Simulation summary

Compound  Symmetry  System  experiment  Method  Remark  Result
Al3PAs2  P3m1  under an applied pressure of 4 GPa  -  r²SCAN+D3(BJ)  -  volume 20.9 Å³ per atom
In2TeS  P2/m  -  -  PET-MAD-S 1.6 (machine-learned potential)  doubtful: it relaxed to a cell whose proportions differ from the given one's by over 8%  energy per atom referenced to the Pmn21 atomic arrangement 8.151 meV per atom
SnGeSi14  P-42m  -  -  DFT-LDA  doubtful: the gap is so narrow that the bands may be inverted  directional harmonic mean hole mass ⟨1/m_h*⟩⁻¹ 0.219 m_e
TiMg2SiO6  R3  -  -  SevenNet-l3i5+D3(BJ) (machine-learned potential)  -  ΔE_f -2.88 eV per atom
GeSi4  R-3m  -1.5% (0001) biaxial strain  -  DFT (PBE)  -  volume 20.5 Å³ per atom
SnTe  R-3m  lattice parameters set to GeTe values  unstrained SnTe (NaCl type, Fm-3m): band gap = 0.18 eV (300 K)  rVV10  -  calculated band-gap energy 0.00 eV
GeSi3O8  C2/m  +1.5% (010) biaxial strain  -  HSE06 hybrid DFT  -  calculated band-gap energy 5.42 eV
RuHgP2  R3m  -  -  r2SCAN meta-GGA  -  volume 20.7 Å³ per atom
FeCoNi2  F-43m  -  -  PET-OMat-S (machine-learned potential)  without LO-TO splitting  top zone-centre optical mode 250 1/cm
zinc-blende GaP  -  -  smallest direct gap = 2.9 eV (0 K)  GW (G0W0@LDA)  -  calculated lowest direct bandgap 2.315 eV
L10 CuNi  -  -1.6% (001) biaxial strain  -  DFT-LDA  -  lowest zone-center optical phonon frequency (negative if imaginary) 192.4 1/cm
Ni4Si3Ge  Pm  -  -  DFT (PBE)  -  density of states N(E) averaged over approximately E_F ± 0.2 eV 0.299 states/eV per atom
Al3GaInP5  Imm2  -  -  DFT (PBEsol)  -  calculated lowest direct bandgap 1.324 eV
Pd2SnSi  Pmn21  -  -  PET-MAD-S 1.6 (machine-learned potential)  -  K_0 113 GPa
Al2RuB6  R-3m  R-3m ordered phase, 42% dissimilar pairs  -  r2SCAN meta-GGA  -  volume 8.4 Å³ per atom
bcc Nb  -  -  bulk modulus = 170 GPa  DFT (PBE)  -  K_0 168 GPa